Calculated properties

As measured, unstrained BN (F-43m) has a volume of 5.91 Å³/atom (diffraction). We ran PET-MAD-S 1.6 (machine-learned potential) on w-BN (P6₃mc) (under biaxial strain of +1% in the (0001) plane) and found that its volume is 6.0 Å³/atom. When Cd₆S₃Se₂Te (Cm) (uniaxially strained by +0.5% along [100]) is calculated with HSE06@PBE, the computed band gap is 1.20 eV. We ran r²SCAN on ordered MoS₁.₇₅Se₀.₂₅ (Cm) and found that its computed smallest direct gap is 1.543 eV. When Be₂CoCr (Fm3̄m) is calculated with DFT-LDA, the net moment is 0.54 μB/atom. When MoRu₃Si₃V₂ (Amm2) is calculated with GGA-PBE, the density of states within about 0.2 eV of the Fermi level is 1.003 states/eV per atom. We ran GGA-PBEsol on GePtTa (P4/nmm) and found that its density of states within about 0.2 eV of the Fermi level is 0.668 states/eV per atom. When L12 CuNi₃ (under an applied pressure of 2 GPa) is calculated with r²SCAN, the mean Fermi velocity is 3.547 10⁵ m/s and the largest spin moment on one atom is 0.610 μB. In the lab, MgGeO3 (Pbca) at ambient pressure shows an optical gap of 5.68 eV (polycrystal, 295 K, diffuse reflectance). When MgGeO3 (I4/mcm) (at 10 GPa) is calculated with HSE06@PBE, the computed smallest direct gap is 4.457 eV. We ran GGA-PBE on a 2D form of SeTeW (remark: doubtful) and found that its ionization energy is 4.78 eV. We ran DFT-LDA on Bi₂I₂P₂Sn (R3m) and found that its computed band gap is 0.00 eV. We ran PBE+D3(BJ) on INdO (P4/nmm) (under an applied pressure of 2 GPa) and found that its change in volume is -5.968 %. When CrHf₂N₃ (P3̄m1) is calculated with GGA-PBE (remark: not the ground state), the resistivity times mean free path, ρλ (mean over directions) is 11.39 10⁻¹⁶ Ω m², the resistivity times mean free path, ρλ (in the basal plane) is 10.37 10⁻¹⁶ Ω m² and the resistivity times mean free path, ρλ (along c) is 14.18 10⁻¹⁶ Ω m². When ordered W₀.₂₅Mo₀.₇₅S₂ (Pmm2) is calculated with DFT-LDA, the computed smallest direct gap is 1.508 eV. When NbW2Ge6 (C222) is calculated with PET-MAD-S 1.6 (machine-learned potential), the shear modulus (Hill average) is 115.9 GPa and the Young's modulus (Hill average) is 279.9 GPa. When ordered Ge₀.₂Si₀.₈C (I4̄) is calculated with GGA-PBEsol, the lattice constant a is 6.966 Å, the lattice constant c is 4.408 Å, the density is 3.805 g/cm³, the mean distance to the nearest neighbour is 1.897 Å, the shortest distance from C to its first shell of neighbours is 1.887 Å and the longest distance from C to its first shell of neighbours is 1.979 Å. When Al₃AsP₂ (I4̄m2) is calculated with GGA-PBE, the computed band gap is 1.52 eV. We ran DFT-LDA on ordered AlP₀.₅As₀.₅ (P3m1) (under biaxial strain of +1% in the (0001) plane) and found that its lattice constant a is 3.950 Å, its lattice constant c is 19.05 Å, its density is 3.094 g/cm³, its mean distance to the nearest neighbour is 2.386 Å, its shortest distance from Al to its first shell of neighbours is 2.355 Å and its longest distance from Al to its first shell of neighbours is 2.436 Å. When CaP₂Ru₂ (I4/mmm) is calculated with GGA-PBEsol, the density of states within about 0.2 eV of the Fermi level is 0.287 states/eV per atom, the Drude plasma energy (mean over directions) is 4.225 eV, the Drude plasma energy (in the basal plane) is 3.884 eV, the Drude plasma energy (along c) is 4.835 eV, the resistivity times mean free path, ρλ (mean over directions) is 17.27 10⁻¹⁶ Ω m² and the resistivity times mean free path, ρλ (in the basal plane) is 20.29 10⁻¹⁶ Ω m². When CdO₄Sn₂Zn (Imm2) (under an applied pressure of 1.5 GPa) is calculated with HSE06@PBE, the computed band gap is 1.16 eV. When MoSSe (P-6m2) is calculated with GGA-PBEsol, the computed smallest direct gap is 0.875 eV. We ran revPBE on ordered Sn₀.₀₆₂₅Ge₀.₀₆₂₅Si₀.₈₇₅ (P4̄2m) and found that its computed smallest direct gap is 0.369 eV. When CrMoN2 (P-3m1) is calculated with GGA-PBE (remark: doubtful), the density of states within about 0.2 eV of the Fermi level is 0.681 states/eV per atom and the mean Fermi velocity is 4.368 10⁵ m/s. When ordered Sn₀.₁₂₅Si₀.₈₇₅ (P4̄3m) (at the lattice parameters of Si₇Ge) is calculated with GGA-PBEsol, the computed band gap is 0.00 eV. We ran HSE06@PBE on Al₃As₅Ga₃Sb (Cm) (under biaxial strain of +2% in the (001) plane) and found that its computed band gap is 1.09 eV.